First-principles data

| crystal | space group | case | functional | remark | result | observed |
|---|---|---|---|---|---|---|
| CoGeMn2 | #123 | +3% biaxial strain in the (001) plane | HSE06 | doubtful: it relaxed to a cell whose proportions differ from the given one's by over 8% | density of states within about 0.2 eV of the Fermi level 0.327 states/eV per atom; spin polarisation near the Fermi level -21.37 %; largest spin moment on one atom 4.264 μB; energy relative to the unstrained cell 9.713 meV/atom; mean in-plane stress, positive in tension 2.920 GPa | - |
| Al2Mo2V3 | #12 | on the lattice of Hf2V3Mo2 | HSE06 | - | theoretical band gap 0.00 eV | - |
| S12WY6 | #148 | - | MACE-MPA-0 (machine-learned potential) | - | volume 23.4 Å³ per atom | - |
| Ge2HfO8Si | #59 | - | PBEsol | - | formation energy -2.33 eV per atom | - |
| BiNi2O8Sb | #44 | - | HSE06 | - | formation energy -1.00 eV per atom | - |
| bcc Ar | Im-3m | - | HSE06+D3 | - | theoretical smallest direct gap 10.18 eV; energy relative to the fcc structure 3.76 meV/atom | Ar (solid, Fm-3m): band gap 13.85 eV (exciton series limit, solidified gas, electron energy loss) |
| CeIr3 | #166 | +0.8% uniaxial strain along [11-20] | r²SCAN | - | volume 17.9 Å³ per atom | unstrained CeIr3 (R-3m): volume 17.65 Å³/atom (diffraction) |
| AsCuMg | #109 | - | PBEsol | - | density of states within about 0.2 eV of the Fermi level 0.300 states/eV per atom | - |
| F6In2MnZn | #225 | -3% uniaxial strain along [110], other dimensions held | HSEsol | - | magnetic moment 0.50 μB per atom | - |
| Ba2CuFO2 | #166 | - | DD-r2SCANH | - | theoretical smallest direct gap 5.239 eV | - |
| K2PdSe2 | Cmc21 | - | r²SCAN | doubtful | hole mass (harmonic mean over directions) 1.608 m_e | - |
| Cu2FePt9 | #123 | - | PBEsol | - | magnetic moment 0.33 μB per atom | - |
| C10H18Br2N4S2Sn | #2 | - | r2SCAN+rVV10 | doubtful: the cell's symmetry or starting geometry may have kept it from a lower structure | electron effective mass 3.32 electron masses | - |
| Cl3RbSr | #148 | - | evGW0@r2SCAN | - | theoretical smallest direct gap 8.330 eV | - |
| Fe5Mn4Si3 | #44 | - | r²SCAN | - | magnetic moment 2.05 μB per atom | - |
| CrTi5 | #65 | - | PBEsol | - | theoretical band gap 0.00 eV | - |
| C4H10 | P21/c | - | GLLB-SC | - | theoretical band gap 11.23 eV | - |
| face-centered cubic Rh | - | -2% biaxial strain in the (110) plane | PBEsol | - | density of states within about 0.2 eV of the Fermi level 1.248 states/eV per atom; mean Fermi velocity 6.273 10⁵ m/s; energy relative to the unstrained cell 22.31 meV/atom; mean in-plane stress, positive in tension -13.48 GPa | - |
| AgGaTe2 | #156 | - | MGGAC | - | density of states within about 0.2 eV of the Fermi level 0.259 states/eV per atom; mean Fermi velocity 3.695 10⁵ m/s | - |
| Cu2HfMgTe4 | #121 | - | r²SCAN | doubtful | hole mass (harmonic mean over directions) 0.960 m_e | - |
| Ba2GaMg4Sn3 | #115 | +1.5% uniaxial strain along [001], other dimensions held | r²SCAN | - | mean distance to the nearest neighbour 3.062 Å; shortest distance from Ga to its first shell of neighbours 2.895 Å; longest distance from Ga to its first shell of neighbours 2.895 Å | - |
| AuNi4 | #71 | - | BEEF-vdW | - | density of states within about 0.2 eV of the Fermi level 1.604 states/eV per atom; spin polarisation near the Fermi level -77.46 %; largest spin moment on one atom 0.623 μB | - |
| Ca2O6TiW | #12 | - | PBEsol+DMFT | - | largest lasting moment of a d shell in the paramagnet 0.134 μB; largest instantaneous moment of a d shell 1.302 μB; mass enhancement of the quasiparticles 1.075 | - |
| O5Sc2Sr2 | #123 | - | PBEsol | - | lowest optical phonon at the zone centre (negative if imaginary) -44.56 cm⁻¹; mean electronic relative permittivity 4.338; long-wavelength refractive index (mean over directions) 2.083; birefringence (extraordinary less ordinary index) -0.054 | - |
| ordered Pb2ZnSe2.5Te0.5 | #164 | - | PBEsol | - | volume 25.5 Å³ per atom | - |
| ordered Ga0.875Al0.125As0.25Sb0.75 | #6 | +2.4% biaxial strain in the (001) plane | r²SCAN | - | longest distance from Sb to its first shell of neighbours 2.710 Å; strain normal to the (001) plane -2.116 % | - |
| Sn2PtS3Se3 | P3m1 | at 1.5 GPa | rev-vdW-DF2 | - | volume 21.8 Å³ per atom | - |
| B2Ni4PdPt | #38 | -0.8% biaxial strain in the (001) plane | HSE06 | doubtful: it relaxed to a cell whose proportions differ from the given one's by over 8% | density of states within about 0.2 eV of the Fermi level 0.316 states/eV per atom; energy relative to the unstrained cell 1.109 meV/atom; mean in-plane stress, positive in tension -2.213 GPa | - |
| ordered Hf0.5Ti0.5Te2 | #2 | - | PET-OMat-S (machine-learned potential) | doubtful: it includes the strain energy of another functional's geometry | energy relative to the P2/m order -1.602 meV/atom | - |
| Br6OsTl | #166 | +1.5% uniaxial strain along [11-20], other dimensions held | HSE06 | - | theoretical band gap 1.45 eV | - |
| AuCrS2 | #13 | - | PBEsol | not the ground state | lowest optical phonon at the zone centre (negative if imaginary) 52.05 cm⁻¹ | - |
| As2SSe2 | C2/m | - | HSE06+D3(BJ) | - | electron effective mass 0.17 electron masses | - |